First-principles data

SnSe2 in P63/mmc / PBE+D3(BJ) / calculated density: 6.267 g/cm^3 / nearest-neighbor distance averaged over all atoms: 2.814 Å / unit-cell parameter a: 3.836 Å / c-axis length: 11.51 Å / minimum Sn–neighbor distance d_min: 2.814 Å [experiment: SnSe2 (trigonal, P-3m1): density 6.01 g/cm³]
antiperovskite Ca3PbO / DFT (PBEsol) / calculated density: 5.147 g/cm^3 / nearest-neighbor distance averaged over all atoms: 2.600 Å / unit-cell parameter a: 4.803 Å / Ca-site bond length averaged over the 2 nearest neighbours: 2.402 Å [experiment: a = 4.847 Å (antiperovskite)]
Ta5As6 in P63/mcm, No. 193 / DFT (PBEsol) / calculated density: 11.28 g/cm^3 / nearest-neighbor distance averaged over all atoms: 2.579 Å / unit-cell parameter a: 6.165 Å / c-axis length: 12.12 Å / As-site bond length averaged over the 6 nearest neighbours: 2.706 Å
TiCuW2 in R3m, No. 160 / DFT (PBEsol) / calculated density: 13.16 g/cm^3 / nearest-neighbor distance averaged over all atoms: 2.728 Å / unit-cell parameter a: 2.728 Å / c-axis length: 28.15 Å / W-site bond length averaged over the 12 nearest neighbours: 2.799 Å
ferroelectric lithium metatantalate / DFT (PBEsol) / calculated density: 7.442 g/cm^3 / nearest-neighbor distance averaged over all atoms: 1.945 Å / unit-cell parameter a: 5.144 Å / Ta-site bond length averaged over the 6 nearest neighbours: 1.990 Å [experiment: density 7.5 g/cm³ (single crystal), a = 5.153, c = 13.755 Å (rhombohedral)]
CsLiS in P63/mmc, No. 194 / DFT (PBEsol) / calculated density: 3.527 g/cm^3 / nearest-neighbor distance averaged over all atoms: 2.826 Å / unit-cell parameter a: 4.258 Å / c-axis length: 10.31 Å / Cs-site bond length averaged over the 12 nearest neighbours: 3.562 Å
InY2AlN4 in P3m1, No. 156, P3m1 order with 30% unlike pairs / DFT (PBEsol) / calculated density: 5.074 g/cm^3 / nearest-neighbor distance averaged over all atoms: 2.087 Å / unit-cell parameter a: 3.574 Å / c-axis length: 22.22 Å
ordered AlP0.25As0.75 in P-43m, No. 215 / r2SCAN meta-GGA / calculated density: 3.394 g/cm^3 / nearest-neighbor distance averaged over all atoms: 2.415 Å / unit-cell parameter a: 5.624 Å / Al-site bond length averaged over the 4 nearest neighbours: 2.436 Å
barium hafnium sulfide in P63/mmc, No. 194 / DFT (PBE) / calculated density: 5.328 g/cm^3 / nearest-neighbor distance averaged over all atoms: 2.728 Å / unit-cell parameter a: 6.916 Å / c-axis length: 6.200 Å / Hf-site bond length averaged over the 6 nearest neighbours: 2.545 Å
K2TaBiO6 in Amm2 / r2SCAN meta-GGA / calculated density: 6.824 g/cm^3 / nearest-neighbor distance averaged over all atoms: 2.155 Å / unit-cell parameter a: 8.156 Å / lattice parameter b: 5.797 Å / c-axis length: 5.807 Å / Bi-site bond length averaged over the 6 nearest neighbours: 2.074 Å
RuLiGa2 in Fm-3m, No. 225 / DFT (PBEsol) / calculated density: 7.673 g/cm^3 / nearest-neighbor distance averaged over all atoms: 2.591 Å / unit-cell parameter a: 5.983 Å / Li-site bond length averaged over the 8 nearest neighbours: 2.591 Å [experiment: a = 6.077 Å (diffraction)]
VNb2CN2 in P3m1, No. 156 / DFT (PBEsol) / calculated density: 7.562 g/cm^3 / nearest-neighbor distance averaged over all atoms: 2.155 Å / unit-cell parameter a: 2.905 Å / c-axis length: 8.318 Å / Nb-site bond length averaged over the 6 nearest neighbours: 2.205 Å
WMoO6 in P4/mmm, P4/mmm order with 33% unlike pairs / r2SCAN meta-GGA / calculated density: 5.682 g/cm^3 / nearest-neighbor distance averaged over all atoms: 1.899 Å
Mg3Cu5S7Se in P3m1, No. 156 / DFT (PBEsol) / calculated density: 3.733 g/cm^3 / nearest-neighbor distance averaged over all atoms: 2.288 Å / unit-cell parameter a: 3.773 Å / c-axis length: 25.04 Å / Cu-site bond length averaged over the 4 nearest neighbours: 2.284 Å
HfSi5N8 in I-4 / DFT (PBEsol) / calculated density: 4.882 g/cm^3 / nearest-neighbor distance averaged over all atoms: 1.758 Å / unit-cell parameter a: 6.673 Å / c-axis length: 6.585 Å / Hf-site bond length averaged over the 4 nearest neighbours: 1.982 Å
Cs2AgCoF6 in Fm-3m / DFT (PBEsol) / calculated density: 5.527 g/cm^3 / nearest-neighbor distance averaged over all atoms: 2.222 Å / unit-cell parameter a: 8.693 Å / Cs-site bond length averaged over the 12 nearest neighbours: 3.081 Å
HfV2N3 in I4/mmm, No. 139 / DFT (PBEsol) / calculated density: 9.219 g/cm^3 / nearest-neighbor distance averaged over all atoms: 2.010 Å / unit-cell parameter a: 3.009 Å / c-axis length: 12.83 Å / V-site bond length averaged over the 6 nearest neighbours: 2.131 Å
Zn2C in Fm-3m, No. 225 / DFT (PBEsol) / calculated density: 7.033 g/cm^3 / nearest-neighbor distance averaged over all atoms: 2.220 Å / unit-cell parameter a: 5.128 Å / Zn-site bond length averaged over the 4 nearest neighbours: 2.220 Å
CSnO4 in R-3m, No. 166, at 8 GPa / DFT (PBE) / calculated density: 3.381 g/cm^3 / nearest-neighbor distance averaged over all atoms: 1.613 Å / Sn-site bond length averaged over the 4 nearest neighbours: 1.944 Å
CsCl-type LiAg / DFT (PBE) / calculated density: 5.950 g/cm^3 / nearest-neighbor distance averaged over all atoms: 2.751 Å / unit-cell parameter a: 3.176 Å / Ag-site bond length averaged over the 8 nearest neighbours: 2.751 Å [experiment: density 5.99 g/cm³ (CsCl type), a = 3.168 Å (X-ray diffraction)]
PdCuSn8 in C222, No. 21 / DFT (PBEsol) / calculated density: 7.940 g/cm^3 / nearest-neighbor distance averaged over all atoms: 2.763 Å / unit-cell parameter a: 6.364 Å / lattice parameter b: 11.55 Å / c-axis length: 6.372 Å / Cu-site bond length averaged over the 8 nearest neighbours: 2.763 Å
HfMoSe5 in Pm, No. 6, at 2.5 GPa / DFT (PBE) / calculated density: 6.049 g/cm^3 / nearest-neighbor distance averaged over all atoms: 2.459 Å / mean distance between the Se site and its first-shell neighbors: 2.547 Å
InBNBi in Cm, No. 8 / PBE+D3(BJ) / calculated density: 7.642 g/cm^3 / nearest-neighbor distance averaged over all atoms: 1.836 Å / unit-cell parameter a: 4.551 Å / lattice parameter b: 5.650 Å / c-axis length: 6.257 Å / angle β between the conventional lattice vectors a and c: 109.7 °
In2Y3Al3N8 in Cm / DFT (PBE) / calculated density: 4.858 g/cm^3 / nearest-neighbor distance averaged over all atoms: 2.031 Å / unit-cell parameter a: 23.12 Å / lattice parameter b: 3.491 Å / c-axis length: 6.033 Å / angle β between the conventional lattice vectors a and c: 104.6 °